Calculated properties

Task: estimate the HISS result for TaW5Mo (Fmm2).
Answer: calculated band gap 0.00 eV

Q: What does HSE give for the (110) surface of BaPtPdAl2 (Cmme) (6.7 Å film)?
A: The calculated band gap is 0.00 eV.

Task: estimate the HSE result for Co3Ga (I4/mmm).
Answer: calculated band gap 0.00 eV

Task: estimate the HSE result for IrSbP (P2_1/c).
Answer: calculated band gap 1.43 eV

Q: What does HISS give for a sheet of MgV2O2F8 (C2/m) (1 layer)?
A: The calculated band gap is 6.47 eV.

Task: estimate the HSE result for the (100) face of LaCoIrGe2 (I-4m2) (4.1 Å film).
Answer: calculated band gap 0.00 eV

Q: What does GGA-PBEsol give for the (010) face of In3AlN2As2 (Cm) (5.5 Å film)?
A: The calculated band gap is 0.56 eV.

Q: What does HSE give for the (100) face of Pd8Au2Te (C2/m) (13.7 Å film)?
A: The calculated band gap is 0.00 eV.

Task: estimate the r²SCAN result for the (010) face of Au7Ag5 (C2/m) (4.3 Å film).
Answer: calculated band gap 0.00 eV

Q: What does r²SCAN give for the (001) surface of Au3Ag2In (P2/m) (12.8 Å film)?
A: The calculated band gap is 0.00 eV.

Q: What does GGA-PBEsol give for the (100) face of Hf4GeSi (I422) (9.8 Å film)?
A: The calculated band gap is 0.00 eV.

Q: What does HISS give for a free-standing 2D crystal of Hf3TiTe8 (R-3m) (3 layers)?
A: The calculated band gap is 0.00 eV.

Task: estimate the HSE result for the (100) face of WPd3 (I4/mmm) (7.7 Å film).
Answer: calculated band gap 0.00 eV

Q: What does r2SCANh give for Na2MnBr2Cl2 (Pmm2)?
A: The calculated band gap is 4.49 eV.

Q: What does HSE give for Ga5P2Sb3 (Imm2)?
A: The calculated band gap is 0.80 eV.
When GaP0.40Sb0.60 (alloy, zinc blende, F-43m) is measured, the band gap is 1.04 eV (film, 300 K, spectroscopic ellipsometry).

Q: What does HSEsol give for the (11-20) face of Mn2Rh3Sb (P-3m1) (8.7 Å film)?
A: The calculated band gap is 0.00 eV.